PBEsol gives the (11-20) surface of MgZn2Te3 (P3m1) (8.7 Å film) a valence band maximum below the vacuum level of 5.4 eV.
HSE06@PBE gives a clinopyroxene magnesium metagermanate(0 0 1) slab (C2/c) (10.3 Å thick layer) a calculated bandgap of 3.9 eV. As measured, bulk MgGeO3 (Pbca) has an optical gap of 5.68 eV (polycrystal, 295 K, diffuse reflectance).
PET-OMAD-S (machine-learned potential) predicts that a lanthanum aluminate(1 0 0) slab (I4/mcm) (10.8 Å thick layer) has a surface energy per unit area of 1.0 J/m².
LDA gives RbK₂B₂Ta₃O₁₂ (Amm2) (remark: doubtful: it includes the strain energy of another functional's geometry) a mixing energy relative to K₃B₂Ta₃O₁₂ and Rb₃B₂Ta₃O₁₂ in the P-62m structure of 0.399 meV atom⁻¹.
HSE06@PBE gives the (110) surface of β-Ga2O3 (C2/m) (9.0 Å film) a valence band maximum below the vacuum level of 8.2 eV.
PBE gives a ScAlCTe(11-20) slab (R3m) (3.8 Å thick layer) an electron affinity (EA) of 3.7 eV.
PBE predicts that the (11-20) surface of BeGeAs2 (R3m) (9.7 Å film) has a valence band maximum below the vacuum level of 5.0 eV.
r2SCAN predicts that a hexagonal close-packed manganese(0001) slab (12.0 Å thick layer) (remark: doubtful) has a D(E) averaged from about 0.2 eV below to about 0.2 eV above EF of 1.036 states/eV per atom.
PET-MAD-S 1.6 (machine-learned potential) gives the Zn_Al defect in SrAl₂Si₂ (P-3m1) (on 1 of 12 sublattice sites) a substitution energy of 0.3 eV.
PBE+D3 gives the (10-10) surface of CuH (P63mc) (12.2 Å film) a valence band maximum below the vacuum level of 4.3 eV.
PBE gives the Vac_Mg (q = 0) defect in ordered Mg₀.₇₅Zn₀.₂₅O (Pm-3m) (32-atom simulation cell) a mean outward NN displacement Δr around the defect of 0.121 Å and a maximum atomic displacement in the host lattice of 0.131 Å.
r2SCAN predicts that a neutral Pt interstitial in Pt2Al3 (P-3m1) (30-atom cell) has a maximum atomic displacement in the host lattice of 0.145 Å.